DFT results

| Compound | Space group | Case | experiment | Method | Remark | Result |
|---|---|---|---|---|---|---|
| lutetium nickel borocarbide (LuNi₂B₂C) | No. 139 | (100) surface plane, slab thickness = 6.9 Å | - | PBEsol | - | E_vac − E_F 4.37 eV |
| Al₄Ni₃ | No. 12 | - | - | PBEsol | - | N(E) within ~0.2 eV of E_F 0.500 states/eV per atom |
| Ti | - | (001) film, about 12 Å thick, with Ag for the outermost Ti | - | PBE | - | average nearest-neighbor distance ⟨d_NN⟩ 2.876 angstrom; thickness excluding van der Waals radii 10.20 angstrom; substituent–host NN distance in the slab 2.914 angstrom |
| B1 zirconium nitride(001) surface | - | slab thickness = 13.7 Å | ZrN (Fm-3m): work function = 3.9 eV | PBEsol | - | E_vac − E_F 2.36 eV |
| AuAgCs₂I₃Cl₃ | No. 42 | - | - | LDA | - | electron band mass 0.54 m_0 |
| cubic aluminum nitride(110) surface | No. 216 | slab thickness = 6.2 Å | AlN (wurtzite, P63mc): electron affinity = 1.9 eV (298 K) | LDA | - | conduction band minimum below the vacuum level 3.27 eV |
| Zn₃MgO₄ | No. 156 | - | - | SevenNet-l3i5 (machine-learned potential) | - | volume 12.4 Å^3/atom |
| α-sodium disulfide | No. 189 | - | - | PBE | - | calculated minimum direct energy gap 1.579 eV |
| CoVSi | No. 216 | - | - | PBE | - | a 5.417 angstrom; ρ 5.765 g/cm3; average nearest-neighbor distance ⟨d_NN⟩ 2.346 angstrom; average distance from Si to its 4 nearest neighbors 2.346 angstrom |
| Cd₂SeTe | No. 160 | Te_Se⁰ defect, periodic cell with 28 atoms | - | PBE0@PBE | - | calculated largest energy gap near the Fermi level 1.842 eV; calculated E_LUMO − E_HOMO 1.842 eV |
| PbZnS2 | Cm | - | - | PBEsol | - | volume 24.2 Å^3/atom |
| GaAlNAs | No. 25 | - | - | PBEsol | - | volume 16.0 Å^3/atom |
| Ir₂CeSi₂ | No. 67 | - | - | LDA | - | N(E) within ~0.4 eV of E_F 1.152 states/eV per atom; spin polarisation in the vicinity of the Fermi level 10.54 %; maximum local spin moment 0.152 Bohr magnetons |
| AlTaO4 | Pbcn | - | a = 4.473, b = 11.308, c = 4.775 Å (diffraction, on the paper's own axes) | r²SCAN | - | a 4.473 angstrom; lattice parameter b 11.29 angstrom; cell parameter along the c axis 4.759 angstrom |
| Al5InGa2P6As2 | P1 | neutral Cu interstitial, 32-atom cell | - | r²SCAN | - | maximum host-atom displacement 0.116 angstrom |
| Na₂H₆SnO₆ | No. 148 | - | - | r2SCAN+D3(BJ) | - | calculated electronic band gap 3.98 eV |
| Ga₂BiScO₆ | No. 146 | - | - | WC | - | ΔH_f -2.13 eV per atom |
| AlInAs₂ | No. 160 | Sn_As defect (next to 1 Al and 3 In), 25% Sn substitution | - | r²SCAN | - | a 4.152 angstrom; cell parameter along the c axis 21.57 angstrom; average nearest-neighbor distance at the 4-coordinate dopant site 2.784 angstrom; atomic volume change ΔΩ/Ω_0 5.053 % |
| BiSbSeTe₂ | No. 1 | - | - | HSE06@PBE | doubtful: the step to a band edge, which was taken from another method's bands, may not hold here | calculated E_LUMO − E_HOMO 0.000 eV |
| CuAl₂ | No. 164 | V_Cu⁰ defect, 27-site supercell, μ_Cu at the Cu-rich limit | - | MACE-MPA-0 (machine-learned potential) | - | E_form 0.68 eV |
| NbTiO₄(100) surface | No. 119 | slab thickness = 5.9 Å | - | PBEsol | - | surface energy 0.80 J m-2 |
| MgZn2O3 | Imm2 | (010) surface, 9.7 Å film | - | MACE-MPA-0 (machine-learned potential) | - | surface energy 0.94 J m-2 |
| Zn₂SeTe(112̄0) surface | No. 156 | slab thickness = 10.3 Å | bulk ZnSe0.5Te0.5 (alloy, F-43m): band gap = 2.3 eV | HSEsol | - | calculated minimum direct energy gap 2.546 eV |
| SnSSe | No. 156 | V_Se⁰ defect (site 2 of 3), 36 atoms per supercell, pure elements as reference | - | PET-OMAD-S+D3(BJ) (machine-learned potential) | - | E_form 1.55 eV |